Simulation summary

## NiRhAl4 (P3m1)
GGA-PBEsol results
volume per atom: 14.1 Å³ per atom

## CrGaBr2F (P4/mmm, no. 123), (100)-layered antiferromagnetic order
GGA-PBEsol results
volume per atom: 21.5 Å³ per atom

## InGa3BP5 (R3m, no. 160), under biaxial strain of -0.75% in the (11-20) plane
r²SCAN results
volume per atom: 19.4 Å³ per atom

## Ga8P4As3Sb (P3m1, no. 156), +2% strain applied along the [11-20] axis
GFN1-xTB (tight binding) results
volume per atom: 24.0 Å³ per atom

## La3Ru2Zn4 (C2/m)
GGA-PBEsol results
volume per atom: 21.1 Å³ per atom

## VWCN (P3m1, no. 156), -0.8% strain applied along the [1-100] axis
MACE-MPA-0 (machine-learned potential) results
volume per atom: 9.5 Å³ per atom

## Hf2Ta6SiGe3 (C2)
PET-OMat-S (machine-learned potential) results
volume per atom: 17.3 Å³ per atom

## Cu2CoGeTe4 (I-42m, no. 121)
PET-OMat-S (machine-learned potential) results
remark: not the ground state
volume per atom: 26.7 Å³ per atom

## WTe3 (Cmcm, no. 63)
r²SCAN+rVV10 results
volume per atom: 25.7 Å³ per atom

## Ta3Pd (Cmmm), at 8 GPa
r²SCAN results
volume per atom: 16.5 Å³ per atom

## CsCl-type PbTe, at a pressure of 3 GPa
PET-MAD-S 1.6 (machine-learned potential) results
volume per atom: 29.7 Å³ per atom
lab value: PbTe (Fm-3m) at ambient pressure: volume = 33.90 Å³/atom (diffraction)

## Fe4As3PSe4 (P1), P1 order with 50% unlike pairs
HSE results
volume per atom: 15.1 Å³ per atom

## Au2Ga (Fm-3m, no. 225)
SCAN results
volume per atom: 18.2 Å³ per atom
lab value: Au2Ga (Cmc21): volume = 16.81 Å³/atom (diffraction)

## MoCu3S4 (Imm2, no. 44)
SevenNet-0 (machine-learned potential) results
volume per atom: 19.8 Å³ per atom

## zinc-blende SrO
B3PW91 results
volume per atom: 22.0 Å³ per atom
lab value: SrO (Fm-3m): volume = 17.18 Å³/atom (diffraction)

## RuPt2AgCu4 (R-3m, no. 166), under biaxial strain of +0.5% in the (11-20) plane
PET-OMat-S (machine-learned potential) results
volume per atom: 13.8 Å³ per atom